Simulation summary

We ran rev-vdW-DF2 on epsilon-I₄Te (+2.4% (001) biaxial strain) and found that its volume per atom is 43.0 A^3/atom.
When cubic Be₃HgTe₄ (P-43m) is calculated with SevenNet-0 (machine-learned potential), the volume per atom is 25.5 A^3/atom.
We ran PET-OMat-S (machine-learned potential) on hexagonal AsAuC₂Hf₄ (P-6m2) and found that its volume per atom is 16.2 A^3/atom.
We ran rev-vdW-DF2 on TaMo3Se8 (P-6m2) (+0.8% biaxial strain in the (0001) plane) and found that its volume per atom is 21.2 A^3/atom.
When tetragonal ordered Zr₀.₅Ti₀.₅NiSi (P-4m2) is calculated with r2SCAN meta-GGA, the volume per atom is 15.2 A^3/atom.
We ran HSE06 hybrid DFT on orthorhombic MoP₂ (Cmc2₁) (+1.5% uniaxial strain parallel to [100]) and found that its volume per atom is 14.5 A^3/atom.
We ran r2SCAN+D3(BJ) on cubic HgI (F-43m) (at p = 0.5 GPa) and found that its volume per atom is 44.8 A^3/atom. When HgI (I4/mmm) at ambient pressure is measured, the volume is 35.39 Å³/atom (diffraction).
We ran GGA-PBEsol on orthorhombic Hf₂Si (Pnma) and found that its volume per atom is 18.5 A^3/atom.
We ran MACE-MPA-0 (machine-learned potential) on hexagonal AgCu₇ (P-6m2) (-1.5% (10-10) biaxial strain) and found that its volume per atom is 12.7 A^3/atom.
When tetragonal BaN₂Zr (P4/nmm) is calculated with PET-OMAD-S (machine-learned potential), the volume per atom is 17.9 A^3/atom.
We ran GGA-PBEsol on tetragonal Al₂Ti₃W (P4/mmm) and found that its volume per atom is 15.8 A^3/atom.
We ran DFT-LDA on orthorhombic ordered InP₀.₂₅As₀.₂₅Sb₀.₅ (Amm2) (at p = 1 GPa) and found that its volume per atom is 29.6 A^3/atom.
When monoclinic Cu₇Ni₃ (C2/m) (+1% (010) biaxial strain) is calculated with PET-OMat-S (machine-learned potential), the volume per atom is 11.5 A^3/atom.
When trigonal ordered Mg₂SnS₀.₅Te₂.₅ (P3m1) is calculated with GGA-PBEsol, the volume per atom is 26.3 A^3/atom.
When MnCo3Al2 (P4/mmm) is calculated with SevenNet-l3i5 (machine-learned potential), the volume per atom is 11.5 A^3/atom.
We ran MACE-MPA-0 (machine-learned potential) on orthorhombic FeMnNi₃ (Cmcm) (at p = 10 GPa) (remark: doubtful: it relaxed to a cell whose proportions differ from the given one's by over 8%) and found that its volume per atom is 10.9 A^3/atom.
When ScSnF5 (Immm) is calculated with PET-MAD-S 1.6 (machine-learned potential), the volume per atom is 17.4 A^3/atom.
We ran r2SCAN meta-GGA on PdCuBiSeS (Cmc21) and found that its volume per atom is 21.0 A^3/atom.
When Mg4CuGa (I422) (at 2 GPa) is calculated with r2SCAN meta-GGA, the volume per atom is 18.2 A^3/atom.
When cubic Pd₃Si (Pm-3m) is calculated with SCAN, the volume per atom is 14.0 A^3/atom.
We ran optB88-vdW on half-Heusler GeInLi (F-43m) and found that its volume per atom is 22.3 A^3/atom.
When tetragonal ordered AlAs₀.₇₅Sb₀.₂₅ (I-42m) is calculated with HSE06 hybrid DFT, the volume per atom is 24.3 A^3/atom.
We ran r2SCAN meta-GGA on trigonal Cd₂O₃Zn (P-3m1) and found that its volume per atom is 12.0 A^3/atom.
When orthorhombic CaPtSi₃ (Cmmm) is calculated with HSE06 hybrid DFT, the volume per atom is 18.4 A^3/atom.